DFT results

[DFT-PBEsol] NbPdGe (space group I4/mmm): average volume per atom = 15.7 A^3/atom
[PET-OMat-S (machine-learned potential)] CuInSn (space group F-43m): aggregate compressional wave velocity VP = 3.424 km/s, polycrystalline transverse sound velocity = 1.587 km/s, elastic Debye temperature θD = 190.0 K
[PET-MAD-S 1.6 (machine-learned potential)] Zn3MoO6 (space group R3), +2% biaxial strain in the (0001) plane, other dimensions held: strain energy = 5.730 meV atom⁻¹, mean in-plane stress σ∥ (positive = tensile) = 3.691 GPa
[DFT-r2SCAN] CdWN2 (space group P63mc): average volume per atom = 12.0 A^3/atom
[MACE-MPA-0 (machine-learned potential)] RhP (space group P63/mmc) (remark: without LO-TO splitting): highest Γ-point phonon frequency = 294 cm⁻¹
[DFT-HSE06] B3 BeS, -0.5% equibiaxial strain in (111): computed Eg = 4.13 eV; vs experiment: unstrained BeS (F-43m): band gap 5.5 eV
[DFT-r2SCAN] Cu2HgZrSe2Te2 (space group Fmm2), -1% biaxial strain in the (100) plane: d_max from Se to its first coordination shell = 2.737 Å, relative change in the (100) interplanar spacing = 1.105 %
[MACE-MPA-0 (machine-learned potential)] IrSi2 (space group Pnnm): arithmetic mean of the Voigt and Reuss shear moduli = 69.60 GPa, Young's modulus (Voigt–Reuss–Hill average) = 183.8 GPa, polycrystalline Poisson's ratio ν (Hill average) = 0.321, aggregate compressional wave velocity VP = 5.535 km/s, polycrystalline transverse sound velocity = 2.845 km/s, elastic Debye temperature θD = 376.5 K
[MACE-MPA-0 (machine-learned potential)] AlSb (space group P63/mmc), -1% equibiaxial strain in (0001): lowest zone-center optical phonon frequency (negative if imaginary) = 94.58 cm⁻¹
[PET-MAD-S 1.6 (machine-learned potential)] Ti2VC2Si (space group P-6m2): average volume per atom = 11.5 A^3/atom
[BEEF-vdW] Zn3Ag3Al2 (space group P-62m) (remark: doubtful: it includes the strain energy of another functional's geometry): formation enthalpy = 0.08 eV/atom
[WC] Ta2NiAl3 (space group P63/mmc): density of states N(E) averaged over approximately EF ± 0.4 eV = 0.455 states/eV per atom
[HISS] Ba2Ca6Zn3Ag (space group I4mm): average volume per atom = 34.8 A^3/atom
[DFT-HSE06] TaNb2Cr2Mo (space group Cmmm), +2.4% equibiaxial strain in (010): density of states N(E) averaged over approximately EF ± 0.2 eV = 0.686 states/eV per atom, strain energy = 20.44 meV atom⁻¹, mean in-plane stress σ∥ (positive = tensile) = 7.952 GPa
[DFT-HSE06] HgRhNiIn (space group F-43m), lattice fixed to that of MgRhNiIn: net magnetic moment μ = 0.12 Bohr magnetons per atom
[DFT-HSE06] Y2ZnGeO6 (space group R3): average volume per atom = 11.5 A^3/atom
[AM05] Ba2Sr2Ag (space group P4/mmm): average volume per atom = 47.7 A^3/atom
[HSE12s] enargite Cu3AsS4, -0.5% equibiaxial strain in (100): average volume per atom = 18.5 A^3/atom; vs experiment: unstrained Cu3AsS4 (Pmn21): volume 18.37 Å³/atom (diffraction)
[DFT (LDA)] Bi4Sb2S3 (space group P-3m1), +2.25% equibiaxial strain in (0001): average volume per atom = 27.3 A^3/atom
[DFT-PBEsol] AuCd5 (space group P-62m): lowest zone-center optical phonon frequency (negative if imaginary) = 59.39 cm⁻¹
[DFT-r2SCAN] Ba2TaNbO7 (space group Cm): static dielectric constant κ = 7.6
[WC] CuAu-ordered CuGaS2 (space group P-4m2): mh* (harmonic average over directions) = 0.281 m0; vs experiment: CuGaS2 (chalcopyrite, I-42d): hole mass 0.69 m_e
[LDA+U] SrMoSe4 (space group I41/a): average volume per atom = 27.4 A^3/atom
[DFT-r2SCAN] Al3PAs2 (space group P3m1), lattice fixed to that of Al3PSb2: average nearest-neighbor distance ⟨dNN⟩ = 2.557 Å, As-site bond length averaged over the 4 nearest neighbours = 2.592 Å
[PBEsol+SOC] AgTaO3 (space group Pm-3m): average volume per atom = 12.4 A^3/atom; vs experiment: AgTaO3 (R3c): volume 12.10 Å³/atom (diffraction)
[DFT-PBEsol] ZrZnAl2 (space group P4/mmm): computed Eg = 0.00 eV
[DFT-r2SCAN] MnCo3 (space group Pm-3m): net magnetic moment μ = 2.26 Bohr magnetons per atom; vs experiment: Co0.75Mn0.25 (alloy, Fm-3m): saturation moment per atom 0.5 μB (magnetisation)
[DFT-HSE06] LaAl2Si2 (space group P-3m1), +2% biaxial strain in the (0001) plane: lowest zone-center optical phonon frequency (negative if imaginary) = 133.8 cm⁻¹
[DFT-r2SCAN] ordered AlAs0.2Sb0.8 (space group Imm2), pressurized to 0.5 GPa: lattice parameter a = 4.291 Å, lattice constant b = 21.46 Å, c-axis length = 6.054 Å, theoretical density = 4.152 g/cm^3, average nearest-neighbor distance ⟨dNN⟩ = 2.586 Å, shortest Sb nearest-neighbour distance = 2.650 Å
[HSE12s] Heusler TiNi2Ga (remark: without LO-TO splitting): highest Γ-point phonon frequency = 258 cm⁻¹
[DFT-PBEsol] Mg2Zn2SeTe3 (space group P-4m2): mh* (harmonic average over directions) = 0.313 m0, arithmetic mean of the Voigt and Reuss shear moduli = 16.02 GPa, Young's modulus (Voigt–Reuss–Hill average) = 42.98 GPa, elastic stiffness coefficient c11 = 72.97 GPa, elastic stiffness coefficient c12 = 23.00 GPa
[DFT-r2SCAN] Hf2SnNbO8 (space group Cmm2) (remark: without LO-TO splitting): highest Γ-point phonon frequency = 764 cm⁻¹